Computed values

crystal; symmetry; case; theory; average volume per atom [Å³/atom]; lab value
MgO; Fm-3m; +0.8% uniaxial strain along [110]; rigid-ion Morse (force field); 9.6; unstrained MgO (Fm-3m): volume = 9.35 Å³/atom (300 K, diffraction)
Nb2Pt; I4/mcm; +0.8% biaxial strain in the (001) plane; HISS+SOC; 17.6; -
Mg2RuPtCu4; I4/mmm; -; DFT (PBEsol); 13.3; -
cubic CaGa₂O₄ (calcium gallate); Fd3̄m; -; vdW-DF-C09; 11.9; CaGa2O4 (P21/c): volume = 13.29 Å³/atom (diffraction)
hexagonal WTi₂C₂Si; P6₃/mmc; -; SCAN+rVV10; 11.9; -
3R-NbSe2; R3m; -; DFT-LDA; 20.4; volume = 21.62 Å³/atom (diffraction)
tetragonal AgAuZnGeSe₄; I4̄; -; HSE06 hybrid DFT; 24.8; -
trigonal CsRb₂At₃; P3̄m1; -; AM05; 58.4; -
B5PAsSb3; R3m; -; r²SCAN+rVV10; 15.8; -
CaHfSb2; R3m; -; HSE12; 28.4; -
rhombohedral AgYTe₂; R3m; -; vdW-DF-C09; 33.5; -
rhombohedral CdTl₄Sb₄Se; R3m; -; DFT (PBEsol); 35.1; -
CsCl-type RhIn; Pm3̄m; -3% biaxial strain in the (001) plane; DFT (PBEsol); 16.2; unstrained RhIn (Pm-3m): volume = 16.32 Å³/atom (diffraction)
Cd2Zn3O5; R-3m; -; r2SCAN meta-GGA; 11.1; -
orthorhombic MgLaMn₂Al; F222; -; DFT (PBEsol); 18.8; -
tetragonal AgLa₂Y; P4/mmm; -; DFT (PBEsol); 28.8; -